We ran DFT-r2SCAN on Sc6TeSe in Amm2 and found that its N(E) within ~0.2 eV of EF is 1.063 states/eV per atom.
We ran PET-OMat-S (machine-learned potential) on cesium rubidium manganese oxide (CsRb2MnO4) in I-4 and found that its cell volume per atom is 24.2 A^3/atom.
When Y3Rh2ZnAu2 in Ama2 (+1.5% shear strain between [100] and [001]) is calculated with BEEF-vdW, the computed VBM–CBM gap is 0.00 eV.
In experiments on unstrained BiNbO4 (P-1), the volume is 13.55 Å³/atom (diffraction). When bismuth niobate in Cmc21 (+2% uniaxial strain along [100]) is calculated with PET-OMat-S (machine-learned potential), the cell volume per atom is 14.7 A^3/atom.